r2SCAN run on Ti2O (space group Pnnm), no spin finished: ΔE_f = -2.0 eV per atom
r2SCAN run on Y3Ge2Te (space group Pmmn, orthorhombic) finished: ΔE_f = -1.2 eV per atom
r2SCAN+U run on sarcopside-type Ni3(PO4)2 (space group P21/c) finished: ΔE_f = -2.0 eV per atom
r2SCAN run on L12 ScPt3 finished: ΔE_f = -1.1 eV per atom [experimental value: formation enthalpy = -380 kJ/mol]
r2SCAN+rVV10 run on CaLaAsTe (space group F-43m, cubic) finished: ΔE_f = -1.8 eV per atom
HSE06 run on Ca4CdO5 (space group R-3m, rhombohedral) finished: ΔE_f = -2.6 eV per atom
r2SCAN run on AgTa3O8 (space group Ibam, orthorhombic) finished: ΔE_f = -2.7 eV per atom
HSE06 run on La10Bi8O27 (space group P1, triclinic) finished: ΔE_f = -2.5 eV per atom
rev-vdW-DF2 run on Hf2Te (space group P4/nmm, tetragonal) finished: ΔE_f = -0.5 eV per atom
HSE06+D3 run on CuAu4Sb4P8F47 (space group P1, triclinic) finished: ΔE_f = -2.2 eV per atom
r2SCAN+rVV10 run on LaReO4(CO3) (space group P21, monoclinic) finished: ΔE_f = -2.3 eV per atom
r2SCAN+rVV10 run on CuNiPtTe3 (space group C2/m) finished: ΔE_f = -0.1 eV per atom
r2SCAN run on CsLaPd4Si4 (space group P4/mmm) finished: ΔE_f = -0.6 eV per atom
r2SCAN+U run on Li2Cu3F8 (space group P4332, cubic) finished: ΔE_f = -2.2 eV per atom
r2SCAN run on Ti2IrPtGe2 (space group P-4m2) finished: ΔE_f = -0.9 eV per atom
r2SCAN run on Ca7Mn16BeAs16 (space group Pm, monoclinic) finished: ΔE_f = -0.8 eV per atom
HSE06+D3 run on Sr19In2Sn19O40 (space group C2, monoclinic) finished: ΔE_f = -2.0 eV per atom
r2SCAN+U run on Mg17Ni18RhO36 (space group C2/m, monoclinic) finished: ΔE_f = -2.1 eV per atom
r2SCAN run on BiVO4 (space group I41/acd, tetragonal) finished: ΔE_f = -2.1 eV per atom
r2SCAN+rVV10 run on RbInTeSe (space group Ima2, orthorhombic) finished: ΔE_f = -1.0 eV per atom
r2SCAN+rVV10 run on ordered Ge0.75Si0.25 (space group P-4m2, tetragonal) finished: ΔE_f = 0.0 eV per atom
r2SCAN0 run on BaMgH3Cl (space group Pnma) finished: ΔE_f = -1.0 eV per atom
HSE06 run on AgIrS2 (space group R-3m, rhombohedral) finished: ΔE_f = -0.5 eV per atom
r2SCAN run on Mg5Tl2In12Si5As4P20 (space group I-42m, tetragonal) finished: ΔE_f = -0.4 eV per atom
HSE06 run on BaMg2CdAl2Ge2O10F2 (space group C2, monoclinic) finished: ΔE_f = -2.6 eV per atom
r2SCAN run on W8Co8Si7 (space group Pm), no spin finished: ΔE_f = -0.2 eV per atom
r2SCAN+rVV10 run on RbNaCa2I6 (space group C2/m, monoclinic) finished: ΔE_f = -1.7 eV per atom
r2SCAN run on CuSbSe (space group Cm, monoclinic) finished: ΔE_f = -0.1 eV per atom
r2SCAN+rVV10 run on Cs2Cu2HgSeS2 (space group Pmma, orthorhombic) finished: ΔE_f = -0.6 eV per atom
r2SCAN run on YBi3O6 (space group R3c, rhombohedral) finished: ΔE_f = -1.9 eV per atom
r2SCAN+rVV10 run on ordered MgTe0.75Se0.25 (space group R32, rhombohedral) finished: ΔE_f = -1.0 eV per atom
r2SCAN run on Ni20Ga3B6 (space group Fm-3m, cubic) finished: ΔE_f = -0.3 eV per atom